Simulation summary

PET-OMat-S (machine-learned potential) run on LaCr12 intermetallic (I4/mmm, No. 139) finished: elastic constant C44 = 51.25 GPa, νH = 0.384, vL (polycrystal) = 5.416 km/s, polycrystalline transverse sound velocity = 2.349 km/s, Debye temperature from elastic constants = 332.5 K
SevenNet-0 (machine-learned potential) run on IrPt2AgO6 (R3) finished: elastic constant C44 = 28.66 GPa, νH = 0.399, vL (polycrystal) = 3.829 km/s, polycrystalline transverse sound velocity = 1.572 km/s, Debye temperature from elastic constants = 231.8 K
SevenNet-l3i5 (machine-learned potential) run on Co3PtCu3 (R3m) finished: elastic constant C44 = 51.43 GPa, νH = 0.352, vL (polycrystal) = 5.264 km/s, polycrystalline transverse sound velocity = 2.514 km/s, Debye temperature from elastic constants = 365.0 K
PET-OMAD-S (machine-learned potential) run on theta-Al2Cu (I4/mcm, No. 140) finished: elastic constant C44 = 29.24 GPa, νH = 0.344, vL (polycrystal) = 5.744 km/s, polycrystalline transverse sound velocity = 2.802 km/s, Debye temperature from elastic constants = 384.7 K [measured: Poisson's ratio 0.34 (4.2 K, ultrasonic pulse-echo), Debye temperature 402 K (single crystal, from elastic constants, pulse-echo-overlap elastic constants at 4.2 K)]
SevenNet-0 (machine-learned potential) run on CaMgAg2Al2 intermetallic (P-3m1, No. 164) (remark: doubtful: it relaxed to a cell whose proportions differ from the given one's by over 8%) finished: elastic constant C44 = 14.12 GPa, νH = 0.349, vL (polycrystal) = 3.976 km/s, polycrystalline transverse sound velocity = 1.916 km/s, Debye temperature from elastic constants = 234.0 K
SevenNet-0 (machine-learned potential) run on Ni2Mo intermetallic (P63/mmc, No. 194) finished: elastic constant C44 = 49.41 GPa, νH = 0.370, vL (polycrystal) = 5.841 km/s, polycrystalline transverse sound velocity = 2.654 km/s, Debye temperature from elastic constants = 387.7 K
PET-OMAD-S (machine-learned potential) run on magnesium aluminum sulfide (Mg3Al2S6) (R3, No. 146), in the Mg3Al2Se6 lattice finished: elastic constant C44 = 11.97 GPa, νH = 0.228, vL (polycrystal) = 4.984 km/s, polycrystalline transverse sound velocity = 2.958 km/s, Debye temperature from elastic constants = 329.0 K
CHGNet 0.3.0 (machine-learned potential) run on MoZrTi2O8 (P422) finished: elastic constant C44 = 16.90 GPa, νH = 0.421, vL (polycrystal) = 7.367 km/s, polycrystalline transverse sound velocity = 2.717 km/s, Debye temperature from elastic constants = 417.1 K
r²SCAN run on MnSi (Pm-3m) finished: elastic constant C44 = 150.3 GPa, νH = 0.286, vL (polycrystal) = 8.066 km/s, polycrystalline transverse sound velocity = 4.415 km/s, Debye temperature from elastic constants = 667.6 K [measured: MnSi (P213): Debye temperature 660 K (single crystal, from elastic constants, from measured low-temperature elastic constants)]
PET-OMat-S (machine-learned potential) run on CrFe5Al2 intermetallic (I4/mmm, No. 139) finished: elastic constant C44 = 139.8 GPa, νH = 0.236, vL (polycrystal) = 6.581 km/s, polycrystalline transverse sound velocity = 3.870 km/s, Debye temperature from elastic constants = 568.2 K
PET-OMat-S (machine-learned potential) run on InAsS4 (I-4) finished: elastic constant C44 = 7.77 GPa, νH = 0.282, vL (polycrystal) = 2.614 km/s, polycrystalline transverse sound velocity = 1.440 km/s, Debye temperature from elastic constants = 157.2 K
PET-OMat-S (machine-learned potential) run on RuCuAl2 intermetallic (P4/mmm, No. 123) finished: elastic constant C44 = 99.36 GPa, νH = 0.263, vL (polycrystal) = 6.309 km/s, polycrystalline transverse sound velocity = 3.576 km/s, Debye temperature from elastic constants = 498.2 K